BLYP predicts that rock-salt potassium bromide has a direction-averaged optical dielectric constant of 2.427, a n_avg (long-wavelength limit, mean over directions) of 1.558 and a linear birefringence (e-ray index minus o-ray index) of 0.000. Experimentally, KBr (Fm-3m) has an electronic permittivity of 2.33 (rock-salt, square of optical refractive index) and a refractive index of 1.539 (at 1701.2 nm, 295.15 K). PBE predicts that CoRhAl2 (space group P4/mmm, #123) has a longitudinal wave velocity of the polycrystalline aggregate of 6.793 km/s, a transverse sound velocity vt of the polycrystalline aggregate of 3.881 km/s and an elastic Debye temperature θD of 551.7 K. PBE gives Al2NP (space group Pmc21) a theoretical density of 2.739 g/cm^3, an average distance from each atom to its closest neighbor of 2.038 Å, a unit cell dimension a of 3.493 Å, a unit-cell parameter b of 6.077 Å, a cell length c of 5.651 Å and a ⟨dNN⟩ (Al site, 2-fold coordination) of 1.958 Å. AM05 gives Hf3WSi2 (space group C2, #5) (constrained to the Ta3WSi2 lattice) an electronic DOS in a window of about ±0.4 eV centered on the Fermi energy of 0.486 states/eV per atom. PBE gives WSO6 (space group P4/mmm, #123) a cell volume per atom of 12.4 A^3/atom. PET-OMAD-S (machine-learned potential) predicts that half-Heusler ScNiSb has a longitudinal wave velocity of the polycrystalline aggregate of 5.311 km/s, a transverse sound velocity vt of the polycrystalline aggregate of 3.039 km/s and an elastic Debye temperature θD of 381.3 K. HSE06@PBE gives Ta2O5 (space group Cmmm) a calculated smallest direct gap of 4.561 eV. Experiment gives Ta2O5 (Amm2) a band gap of 4.0 eV (powder, diffuse reflectance). EAM (force field) predicts that Co3Cu4Pt (space group P3m1, #156) has an elastic stiffness coefficient c44 of 45.71 GPa. vdW-DF-C09 gives Pb2ZrHfO6 (space group P4mm, #99) (remark: without LO-TO splitting) a top zone-centre optical mode of 799 1/cm. PBE gives hafnium silicate (HfSiO4) (space group I41/amd, #141) (under +1.12% shear between [100] and [001]) a lowest optical phonon frequency at Γ (imaginary shown as negative) of 144.6 1/cm. PET-OMAD-S+D3(BJ) (machine-learned potential) gives Si3Ge3N8 (space group P-6) a formation energy per atom of -0.79 eV per atom. LDA+SOC predicts that HfTa2C3 (space group Immm, #71) (-0.5% biaxial strain parallel to (001)) has an electronic DOS in a window of about ±0.2 eV centered on the Fermi energy of 0.276 states/eV per atom. PBE gives HfSi2O6 (space group C222) a cell volume per atom of 17.2 A^3/atom. PBE predicts that Ga2AlNSb2 (space group P3m1, #156) has a calculated electronic band gap of 0.00 eV. PBE predicts that Lu2YN3 (space group Immm, #71) (remark: doubtful: the gap is so narrow that the bands may be inverted) has a mh* (harmonic average over directions) of 0.354 m_0. PBEsol predicts that ordered NbAs0.75P0.25 (space group C2, #5) (-1.6% biaxial strain parallel to (010)) has a strain energy per atom of 9.666 meV/atom and a direction-averaged in-plane stress σip (positive for tension) of -5.706 GPa. PBEsol predicts that Pb3MgSnS5 (space group I4mm, #107) (pressurized to 2 GPa) has a cell volume per atom of 23.3 A^3/atom. PBE+U predicts that CuCrV2O6 (space group C2, #5) has a formation energy per atom of -2.10 eV per atom. MS2 predicts that B2 PdCu has a mean magnitude of the group velocity on the Fermi surface of 3.697 10⁵ m/s. PET-OMat-S (machine-learned potential) predicts that BaEuZr2O6 (space group P4/mmm, #123) has a cell volume per atom of 14.8 A^3/atom. LDA predicts that MgIn2SiO6 (space group I4/m, #87) has a formation energy per atom of -2.30 eV per atom. SCAN predicts that Pb2BiTaO6 (space group P4/mmm, #123) (remark: doubtful: it includes the strain energy of another functional's geometry) has a formation energy per atom of -1.61 eV per atom. LDA gives VNbTa2Si2 (space group Amm2, #38) (pressurized to 6 GPa) a unit cell dimension a of 4.331 Å, a unit-cell parameter b of 3.339 Å, a cell length c of 12.07 Å, a theoretical density of 10.69 g/cm^3 and an average distance from each atom to its closest neighbor of 2.517 Å. PBE0 gives ordered Ge0.5Si0.5C (space group R3m, #160) a calculated smallest direct gap of 4.392 eV. PBE gives orthorhombic WSnO4 an electron effective mass m* of 2.63 m_0. LAK predicts that Ta2WMoSe8 (space group P3m1) (remark: doubtful: it includes the strain energy of another functional's geometry) has a formation energy per atom of -0.66 eV per atom. LDA predicts that Ge2SiN4 (space group Cc) (+1.5% biaxial strain in the (100) plane) (remark: doubtful) has a mh* (harmonic average over directions) of 1.404 m_0. PET-OMat-S (machine-learned potential) gives In4Ga3As7 (space group R3m, #160) (remark: without LO-TO splitting) a top zone-centre optical mode of 245 1/cm. PBE gives delta′-NbN (space group P63/mmc) a cell volume per atom of 10.9 A^3/atom. In experiments on NbN (P63/mmc), the volume is 10.55 Å³/atom (diffraction). PET-OMat-S (machine-learned potential) gives La3Al3N2O6 (space group Cm) (+1.2% uniaxial strain along [001]) a strain energy per atom of 1.106 meV/atom and a uniaxial normal stress (compression negative) of 1.871 GPa. PET-OMat-S (machine-learned potential) predicts that TaNb3C2N2 (space group Cm, #8) (under uniaxial strain of -1% in the [010] direction) has a cell volume per atom of 13.0 A^3/atom. PBEsol predicts that Zn3CdSnSiO8 (space group R3m, #160) has a lowest optical phonon frequency at Γ (imaginary shown as negative) of 51.41 1/cm.